First-principles data

Q: What does r2SCAN meta-GGA give for LiIn2Ge (Fm-3m)?
A: The energy of formation is 0.0 eV per atom.

Experimentally, unstrained Ba2N (R-3m) has a volume of 35.03 Å³/atom (293 K, diffraction).
Task: estimate the SevenNet-l3i5 (machine-learned potential) result for Ba2N (R-3m) (+3% biaxial strain in the (0001) plane).
Answer: volume 38 Å³ per atom

Q: What does DFT (PBEsol) give for Cd2SSe (P-4m2) (remark: without LO-TO splitting)?
A: The top optical phonon is 251 cm⁻¹.

Task: estimate the DFT (PBEsol) result for Ti2Cd (I4/mmm).
Answer: resistivity at 300 K 37 μΩ cm